Simulation summary

## cubic InFe2Tm (space group Fm-3m, no. 225)
DFT-PBEsol results
volume per atom: 16.3 Å3/atom

## monoclinic GeSi2O6 (space group C2, no. 5), uniaxial strain ∥ [001]: +2.4%, transverse dimensions constant
DFT-PBE results
theoretical minimum vertical band gap: 4.865 eV

## rhombohedral barium titanate, uniaxially strained by -3% along [0001]
PW91 results
remark: doubtful: the result may have an error that comes from the set-up or the analysis
conduction-band effective mass: 1.40 m_0
experimental value: unstrained BaTiO3 (phase not stated): electron mass 10 m_e (smallest effective mass, slightly oxygen-deficient)

## beta-germanium telluride
PET-MAD-S 1.6 (machine-learned potential) results
longitudinal sound velocity vl (polycrystalline): 3.980 km s⁻¹
vt (polycrystal): 2.440 km s⁻¹
elastic Debye temperature θD: 268.4 K
experimental value: GeTe (R3m): longitudinal speed of sound 3.3 km/s (polycrystal, resonant ultrasound spectroscopy), transverse speed of sound 1.74 km/s (polycrystal, 300 K, resonant ultrasound), Debye temperature 166 K (calorimetric, low-temperature limit)

## orthorhombic NiPdFe2B2 (space group Fmm2, no. 42)
DFT-PBE results
volume per atom: 9.9 Å3/atom

## orthorhombic CoRuMo2Si2 (space group Pmmm, no. 47)
DFT-PBE results
formation energy per atom: -0.01 eV/atom

## rhombohedral CoMgO2 (space group R3m, no. 160)
rigid-ion Morse (force field) results
remark: not the ground state
isotropic shear modulus μ (Hill approximation): 31.46 GPa
Hill-averaged Young's modulus: 86.79 GPa
elastic stiffness constant C11: 183.3 GPa
elastic stiffness constant C12: 95.90 GPa
elastic stiffness constant C13: 79.90 GPa
elastic stiffness constant C33: 199.4 GPa

## rhombohedral Mg2SSe (space group R3m, no. 160)
DFT-PBE results
crystal density: 2.660 g/cm³
nearest-neighbor distance averaged over all atoms: 2.498 Å

## hexagonal Sn2Cu3Au3 (space group P-6m2, no. 187)
AM05 results
density of states within about 0.2 eV of the Fermi energy: 0.275 states/eV per atom

## monoclinic TaBiPb2S6 (space group C2/m, no. 12)
SevenNet-l3i5 (machine-learned potential) results
frequency of the lowest Γ-point optical mode (negative values denote imaginary frequencies): -49.18 cm^-1

## Ba2BiNbO6 (space group P4/mmm), at 4.5 GPa
DFT-PBE results
density of states within about 0.2 eV of the Fermi energy: 0.129 states/eV per atom

## trigonal Al3InN4 (space group P3m1, no. 156), under 6 GPa pressure
DFT-PBE results
conduction-band effective mass: 0.29 m_0

## tetragonal YLaN2 (space group P4/mmm, no. 123)
AM05 results
remark: doubtful: differences from other cells or methods may come from unequal k-meshes, smearings or other settings; without LO-TO splitting
top zone-centre optical mode: 379 cm^-1

## monoclinic Ge6SiC5 (space group Cm, no. 8)
LAK results
remark: doubtful: it includes the strain energy of another functional's geometry
formation energy per atom: 0.81 eV/atom

## cubic cesium calcium chloride, (110) biaxial strain, ε = +1.5%
DFT-PBE results
volume per atom: 33.3 Å3/atom

## B-Ta2O5 (space group C2/c), +2.25% biaxial strain in the (010) plane
DFT-r2SCAN results
directional harmonic mean hole mass ⟨1/mh*⟩⁻¹: 2.488 m_0
mean in-plane stress (negative in compression): 6.231 GPa

## AlBN2 (space group P3m1), +4.5% biaxial strain in the (0001) plane
DFT-PBEsol results
remark: without LO-TO splitting
top zone-centre optical mode: 1018 cm^-1

## trigonal NiCoSi (space group P3m1, no. 156)
DFT-PBE results
volume per atom: 10.8 Å3/atom

## orthorhombic NbVHfN3 (space group Imm2, no. 44), under 16 GPa pressure
DFT-PBEsol results
unit cell dimension a: 3.012 Å
cell length b: 4.272 Å
unit-cell parameter c: 9.154 Å
crystal density: 10.27 g/cm³
nearest-neighbor distance averaged over all atoms: 2.094 Å

## LiAgTa2O6 (space group R3)
DFT-PBE results
unit cell dimension a: 5.421 Å
unit-cell parameter c: 14.01 Å
crystal density: 8.001 g/cm³
nearest-neighbor distance averaged over all atoms: 2.009 Å

## trigonal ditantalum boride (space group P-3m1, no. 164)
DFT-PBEsol results
ρ0λ along c: 11.77 10⁻¹⁶ Ω m²

## anatase-type zirconia
TASK results
theoretical Eg: 5.25 eV
experimental value: ZrO2 (P21/c): band gap 5.3 eV

## hexagonal NiCu2Te3 (space group P-6m2, no. 187)
DFT-PBEsol results
highest spin moment of any atom: 0.000 Bohr magnetons

## tetragonal Zn2Na2CSe (space group P4mm, no. 99), uniaxial strain ∥ [110]: +3%, transverse dimensions constant
DFT-PBEsol results
conduction-band effective mass: 0.11 m_0

## monoclinic Ti2ZrPb3O9 (space group Pm, no. 6), (001) biaxial strain, ε = +2.4%
MACE-MPA-0+D3(BJ) (machine-learned potential) results
strain energy: 8.746 meV per atom
mean in-plane stress (negative in compression): 4.194 GPa

## monoclinic nickel phosphorus trisulfide (space group C2/m, no. 12), uniaxially strained by +3% along [100]
DFT-HSE06 results
remark: not the ground state
highest spin moment of any atom: 1.491 Bohr magnetons
experimental value: unstrained NiPS3 (monoclinic layered honeycomb, C2/m): ordered moment 1.05 μB (for Ni, quoted from earlier experiment)

## hexagonal GaInTe3 (space group P6_3/mmc, no. 194)
DFT-PBEsol results
remark: doubtful
elastic stiffness constant C11: 48.31 GPa
elastic stiffness constant C12: 61.83 GPa
elastic stiffness constant C13: 25.61 GPa
elastic stiffness constant C33: 85.99 GPa
elastic stiffness constant C44: 12.09 GPa

## W4S5Se3 (space group P3m1)
DFT (LDA) results
directional harmonic mean hole mass ⟨1/mh*⟩⁻¹: 0.799 m_0

## Rb2Te (space group P63/mmc), at 1.5 GPa
DFT-PBE results
theoretical minimum vertical band gap: 1.920 eV

## tetragonal Pd2CaAs2 (space group I4/mmm, no. 139)
SevenNet-l3i5 (machine-learned potential) results
frequency of the lowest Γ-point optical mode (negative values denote imaginary frequencies): 14.55 cm^-1

## tetragonal CoWAs (space group P4/nmm, no. 129)
DFT-PBE results
theoretical Eg: 0.00 eV

## trigonal Zn8S7Se (space group P3m1, no. 156)
PET-OMAD-S (machine-learned potential) results
volume per atom: 19.6 Å3/atom